Computed values

1. Ta4Si3 (space group R3m, No. 160): DFT (PBE) calculated bandgap energy 0.00 eV
2. ordered In0.75Ga0.25P (space group P-4m2, No. 115), (001) biaxial strain, ε = +0.8%: PBE+D3 calculated bandgap energy 0.68 eV; vs measured: In0.75Ga0.25P (P63mc): band gap 1.6 eV (nanostructure, 10 K, photoluminescence assigned to band-to-band emission)